1. rhombohedral IGZO (R3m), -2% uniaxial strain along [11-20]: DFT-PBEsol calculated energy band gap 1.11 eV; vs measured: unstrained InGaZnO4 (phase not stated): band gap 3.4 eV
2. trigonal AlGaBN₃ (P3m1), at 8 GPa: HSE06@PBE calculated energy band gap 4.15 eV
3. Ag2PdP2O7 (C2/c), +1% biaxial strain in the (010) plane: DFT-PBE energy difference ΔE with respect to the unstrained lattice 0.570 meV per atom, average of the two in-plane principal stresses (tension taken as positive) 0.764 GPa
4. tetragonal Ga₂Sc₂Mg (P4/mbm), +1.5% biaxial strain in the (001) plane: DFT (LDA) N(E) within ~0.2 eV of E_F 0.781 states/eV per atom
5. trigonal ordered Hf₀.₅Ti₁.₅AlC (P3m1): DFT-r2SCAN N(E) within ~0.2 eV of E_F 0.330 states/eV per atom
6. hexagonal Mn₆DyGe₆ (P6/mmm): DFT-PBE cell volume per atom 14.6 Å^3/atom; vs measured: volume 14.85 Å³/atom (diffraction)
7. monoclinic Sn₃VKO₈ (Cm): PBE+U formation energy per atom -2.19 eV per atom
8. orthorhombic CGeSi (Imma): RPBE cell volume per atom 15.6 Å^3/atom
9. tetragonal Ni₄MnCo₂Pd (P4̄m2): PET-OMat-S (machine-learned potential) formation energy per atom 0.01 eV per atom
10. hexagonal InNaPCl (P6̄m2): SevenNet-0 (machine-learned potential) minimum optical phonon frequency ω_min at the Γ point (imaginary modes negative) -60.25 cm⁻¹
11. hexagonal CuRu (P6̄m2): DFT-PBE N(E) within ~0.2 eV of E_F 1.231 states/eV per atom, Fermi-surface average of v_F 3.699 10⁵ m/s
12. monoclinic HfSi₂N₄ (Pm), -3% uniaxial strain along [010]: GFN1-xTB (tight binding) calculated energy band gap 1.63 eV
13. monoclinic Bi₂Na₃ (C2/c), +1.2% uniaxial strain along [100]: DFT-r2SCAN (remark: doubtful) N(E) within ~0.2 eV of E_F 0.284 states/eV per atom
14. Al2PSb (R3m), at 2 GPa: MACE-MPA-0 (machine-learned potential) (remark: without LO-TO splitting) ω_max(Γ) 425 cm⁻¹
15. AlGaO3 (R-3): DFT-PBEsol m_e* 0.32 m₀
16. monoclinic AuAgK₄P₂ (C2/m), C2/m order with 100% unlike pairs: DFT-PBEsol cell volume per atom 27.2 Å^3/atom
17. rock-salt indium phosphide (Fm3̄m): RPBE cell volume per atom 21.7 Å^3/atom; vs measured: InP (F-43m): volume 25.27 Å³/atom (diffraction)
18. rhombohedral ordered GaSe₀.₅S₀.₅ (R3m): PET-MAD-S 1.6+D3(BJ) (machine-learned potential) minimum optical phonon frequency ω_min at the Γ point (imaginary modes negative) 65.28 cm⁻¹
19. B2 cobalt aluminide: MS2 cell volume per atom 11.3 Å^3/atom
20. tetragonal ScLaGe (I4/mmm): LDA+SOC N(E) within ~0.2 eV of E_F 1.306 states/eV per atom
21. monoclinic Ni₃IrGe₄ (P2₁/m): DFT-PBE cell volume per atom 14.4 Å^3/atom
22. rhombohedral Zn₃PbS₄ (R3m): DFT-r2SCAN hole effective mass m_h* harmonically averaged over directions 0.973 m₀
23. orthorhombic hafnium germanate (Pmn2₁), -0.8% biaxial strain in the (001) plane: DFT-PBEsol first-shell Hf bond distance (max.) 2.113 Å, ε_zz (z normal to the (001) plane) 1.223 %
24. BaCaSb4O12 (P-31m): DFT-PBE formation energy per atom -1.64 eV per atom